At the HSE06 level, magnesium zinc telluride (Mg3Zn4Te7) (space group Cm) (cell parameters taken from Cd3Zn4Te7) shows a calculated smallest valence-to-conduction band gap at the same k-point of 2.458 eV, a Hill shear modulus of 18.51 GPa, a VRH Young's modulus of 48.01 GPa, a ν (Hill average) of 0.296, a longitudinal acoustic velocity (polycrystalline average) of 3.725 km s⁻¹ and an aggregate shear-wave velocity VS of 2.004 km s⁻¹.
At the HSE06 level, AgCd2GaSe4 (space group Cm) (+2% biaxial strain in the (010) plane, other dimensions held) shows a calculated smallest valence-to-conduction band gap at the same k-point of 0.580 eV. As measured, unstrained AgCd2GaSe4 (Pmn21) has a band gap of 1.7 eV (293 K, optical absorption edge).
According to HSE06, Ge1 Mg2 O4 (space group Cmc2_1) (cell parameters taken from Mg2SiO4) has a calculated smallest valence-to-conduction band gap at the same k-point of 6.163 eV. When Ge1 Mg2 O4 (spinel, Fd-3m) is measured, the optical gap is 5.1 eV (film, spectroscopic ellipsometry).
According to HSE06+D3(BJ), C9H9ClO3 (space group P2_1) has a calculated smallest valence-to-conduction band gap at the same k-point of 4.343 eV and a hole effective mass (harmonic mean over directions) of 2.645 m₀.
At the WC level, Ge6 S1 Se3 Te2 (space group P3m1) ((0001) in-plane biaxial strain of +3%) shows a calculated smallest valence-to-conduction band gap at the same k-point of 0.622 eV.
At the DD-r²SCANH level, C7H5BrO2 (space group P2_1) shows a calculated smallest valence-to-conduction band gap at the same k-point of 4.304 eV.
At the HSE06 level, barium tantalum sulfide (BaTa2S6) (space group C2/m) (ε_biax = +2% in the (100) plane, all other strains zero) shows a calculated smallest valence-to-conduction band gap at the same k-point of 2.205 eV, an E_strain of 6.174 meV per atom and a mean in-plane stress σ∥ (positive = tensile) of 1.857 GPa.
At the HSE06 level, Al4 In1 N2 P3 (space group R3m) shows a calculated smallest valence-to-conduction band gap at the same k-point of 0.618 eV.
According to r²SCANh, Cu2 Li1 Sb1 Se4 (space group I-42m) has a calculated smallest valence-to-conduction band gap at the same k-point of 0.748 eV.
According to PBEsol, Al5 As5 Ga1 Sb1 (space group Pmm2) has a calculated smallest valence-to-conduction band gap at the same k-point of 0.944 eV.
According to HSE06+D3, C4Cl6Ge2O4Ru (space group P21/c) has a calculated smallest valence-to-conduction band gap at the same k-point of 4.431 eV.
At the rVV10 level, C10H5F5Fe (space group P2_1/m) (at a pressure of 3 GPa) shows a calculated smallest valence-to-conduction band gap at the same k-point of 2.638 eV.